DFT results

compound	space group	case	experiment	functional	remark	result
TiSiN2O	Cc, #9	-	-	SevenNet-l3i5 (machine-learned potential)	-	volume 14.4 Å³/atom
PtVTe4	P2/m, #10	-	-	DFT (LDA)	-	density of states within about 0.2 eV of the Fermi level 0.663 states/eV per atom; spin polarisation near the Fermi level 47.68 %; largest spin moment on one atom 1.412 μB
WTeO6	R-3, #148	+3% biaxial strain in the (0001) plane, other dimensions held	-	GLLB-SC	-	theoretical band gap 2.73 eV
Sn4TaS10	P-3m1, #164	-0.8% uniaxial strain along [1-100]	-	rVV10	-	mean transverse strain 0.231 %
HfTiS4	P-3m1	-2% biaxial strain in the (0001) plane	-	optB88-vdW	-	volume 20.3 Å³/atom
KCsTeCl6	F-43m, #216	+2% uniaxial strain along [110]	-	DFT-PBE	doubtful	hole mass (harmonic mean over directions) 2.502 m_e
Sn2Cu3Ni3	Amm2, #38	-	-	DFT-PBEsol	-	formation energy -0.13 eV/atom
Ni3PtGe4	Pm, #6	-1% biaxial strain in the (100) plane	-	DFT-PBE	-	density of states within about 0.2 eV of the Fermi level 0.342 states/eV per atom; energy relative to the unstrained cell 1.550 meV/atom; mean in-plane stress, positive in tension -1.710 GPa
NiFe2NO	I4mm, #107	-0.8% biaxial strain in the (100) plane	-	DFT-PBE	-	net magnetic moment 1.37 μB/atom
calcium manganite	Pnma, #62	spins alternating (001) planes	CaMnO3 (Pnma): ordered moment = 2.6 μB (for Mn)	mBJ	-	largest spin moment on one atom 2.482 μB
TaSiC2	P3m1	-	-	PET-OMat-S (machine-learned potential)	-	volume 12.4 Å³/atom
MoHfN2	P-3m1, #164	+1.6% biaxial strain in the (10-10) plane	-	DFT-PBE	doubtful: the k-mesh, or the interpolation on it, may be too coarse	density of states within about 0.2 eV of the Fermi level 0.277 states/eV per atom; mean Fermi velocity 3.299 10⁵ m/s
Al3As2Sb	P3m1, #156	-1.5% uniaxial strain along [1-100]	-	DFT-PBEsol	-	mean transverse strain 0.382 %
Ge2ZrSnO6	Amm2	-	-	LAK	-	mean electron effective mass 0.43 m_e
Li16Sb2N8O	R-3, #148	at 3 GPa	-	DFT-PBE	-	change in volume -3.509 %
ScInZn3O6	R3m, #160	-	-	DFT (LDA)	-	mean electron effective mass 0.26 m_e
L12 Ga3Lu	-	+4.5% uniaxial strain along [111]	unstrained Ga3Lu (Cu3Au type, Pm-3m): a = 4.19 Å	DFT-PBE	-	lattice constant a 4.251 Å; density 8.323 g/cm³; mean distance to the nearest neighbour 2.950 Å; shortest distance from Ga to its first shell of neighbours 2.950 Å; longest distance from Ga to its first shell of neighbours 3.060 Å; mean transverse strain -1.020 %
GaInZn4O7	P63/mmc, #194	-1.2% biaxial strain in the (0001) plane	unstrained GaInZn4O7 (P63/mmc): a = 3.285, c = 32.906 Å (single crystal, single-crystal XRD)	DFT-PBE	-	lattice constant a 3.290 Å; lattice constant c 33.70 Å; density 5.865 g/cm³; mean distance to the nearest neighbour 1.998 Å; shortest distance from Zn to its first shell of neighbours 1.989 Å; longest distance from Zn to its first shell of neighbours 2.009 Å
VTiGe2	Cmmm, #65	-	-	revPBE	doubtful: it includes the strain energy of another functional's geometry	formation energy -0.19 eV/atom
NiPtCoFe	Pmmm, #47	+1.5% biaxial strain in the (001) plane	-	DFT-PBE	-	density of states within about 0.2 eV of the Fermi level 0.771 states/eV per atom; mean Fermi velocity 3.299 10⁵ m/s; spin polarisation near the Fermi level -58.56 %; largest spin moment on one atom 2.993 μB; energy relative to the unstrained cell 4.806 meV/atom; mean in-plane stress, positive in tension 4.377 GPa
ZrHfC2	R-3m, #166	+2% biaxial strain in the (0001) plane	-	DFT-PBE	-	volume 13.0 Å³/atom
Ga2SiTe	P3m1	-1% biaxial strain in the (0001) plane	-	r2SCAN+rVV10	doubtful: the gap is so narrow that the bands may be crossed or inverted	theoretical smallest direct gap 0.034 eV
AlGa3In2As6	Cm, #8	-2% uniaxial strain along [100]	-	DFT-PBEsol	-	lattice constant a 13.35 Å; lattice constant b 4.114 Å; lattice constant c 11.67 Å; density 5.227 g/cm³; mean distance to the nearest neighbour 2.463 Å; shortest distance from As to its first shell of neighbours 2.413 Å
NbFePb2O6	P4/mmm, #123	on the lattice of Ba2FeNbO6	unstrained PbFe0.5Nb0.5O3 (alloy, rhombohedral perovskite, R3): ordered moment = 2.55 μB (polycrystal, for Fe, 4.2 K, neutron diffraction)	DFT (LDA)	-	density of states within about 0.2 eV of the Fermi level 0.313 states/eV per atom; spin polarisation near the Fermi level -46.07 %; largest spin moment on one atom 3.052 μB
Mn2LaNaO6	P4/mmm, #123	-	-	DFT-PBEsol	not the ground state	net magnetic moment 0.60 μB/atom
perovskite potassium zinc fluoride	Pm-3m, #221	-2% uniaxial strain along [001]	unstrained KZnF3 (Pm-3m): volume = 13.29 Å³/atom (diffraction)	DFT-PBEsol	-	volume 13.2 Å³/atom
cadmium oxide	P42/mnm, #136	-	CdO (Fm-3m): volume = 12.94 Å³/atom (diffraction)	DFT-PBEsol	-	volume 17.0 Å³/atom
Mn2IrCoGe2	P-6m2	-	-	DFT (LDA)	-	net magnetic moment 0.91 μB/atom
ZrHf4Se10	P-3m1, #164	-	-	MACE-MPA-0+D3(BJ) (machine-learned potential)	-	shear modulus (Hill average) 25.31 GPa; Young's modulus (Hill average) 59.58 GPa; elastic constant C11 112.7 GPa; elastic constant C12 13.65 GPa; elastic constant C13 5.54 GPa; elastic constant C33 38.81 GPa
CuKH3	I4/mcm, #140	+2.4% uniaxial strain along [110], other dimensions held	-	DFT (r2SCAN)	doubtful: the cells may differ in a second way, such as a distortion that only some of them made, so their differences needn't come from the stated change; without LO-TO splitting	highest zone-center phonon frequency 1654 cm-1
NbScBa2O6	Pmm2, #25	+1.2% biaxial strain in the (010) plane	-	DFT-PBE	doubtful	hole mass (harmonic mean over directions) 1.663 m_e
Ca2TiSnO6	I4/m	on the lattice of Sr2TiSnO6	-	r2SCAN+rVV10	-	theoretical smallest direct gap 3.244 eV